Simulation summary

Within HISS+SOC, Y6WO12 (yttrium tungsten oxide) [R-3, #148] ((11-20) biaxial strain, ε = +3%) is found to have a calculated band gap of 5.23 eV. Sr2SSe [P4/mmm] was studied in HSE, where its calculated band gap equals 3.26 eV. Within B1WC, zinc blende cadmium telluride is found to have a calculated band gap of 1.54 eV. Experimentally, CdTe (F-43m) has a band gap of 1.44 eV. Within HISS, CdHg3Te2Se2 [C2, #5] is found to have a calculated band gap of 0.57 eV. TlCdRhCl6 (thallium cadmium rhodium chloride) [P312, #149] ((10-10) biaxial strain, ε = -1%) was studied in HSE, where its calculated band gap equals 3.24 eV. Within HSE, BeCdSeTe [Pmm2, #25] is found to have a calculated band gap of 1.84 eV. CsKAg2ZrS4 [P2, #3] ((010) biaxial strain, ε = +2.4%) was studied in LDA, where its calculated band gap equals 1.57 eV. ZrPt2Se3Te3 [P3m1, #156] was studied in HSE12+SOC, where its calculated band gap equals 0.00 eV. Within BEEF-vdW, KYS2 (potassium yttrium sulfide) [P-3m1, #164] is found to have a calculated band gap of 2.58 eV. Measurements on KYS2 (R-3m) find a band gap of 4.01 eV (doped, band edge in photoluminescence excitation). Within AM05, SrRuO3 [I4/mcm] (+2% uniaxial strain along [001], other dimensions held) is found to have a calculated band gap of 0.00 eV. In experiments on unstrained SrRuO3 (Pnma), the band gap is 0 eV (a metal, no gap). AlGa3S2Se4 [Cm, #8] was studied in HSE, where its calculated band gap equals 2.81 eV. Within r2SCAN+D3(BJ), As2Se3 [P-3m1] (at 4 GPa) is found to have a calculated band gap of 0.35 eV. Measurements on As2Se3 (amorphous) at ambient pressure find an optical gap of 1.76 eV (Tauc plot). Within HSE06+D3(BJ), Cu2SiO3 [Cmc2_1, #36] ((100) biaxial strain, ε = +0.8%) is found to have a calculated band gap of 2.80 eV. Within HSE06+D3(BJ), MoBr6 (molybdenum bromide) [P-31m, #162] (under 3 GPa) is found to have a calculated band gap of 0.45 eV. Within r2SCAN+rVV10, intermetallic ScMnCo4 [F-43m, #216] is found to have a calculated band gap of 0.00 eV. intermetallic Ti2TaMo3 [Cmmm, #65] (uniaxially strained by +2% along [100], zero transverse strain) was studied in HSE, where its calculated band gap equals 0.00 eV.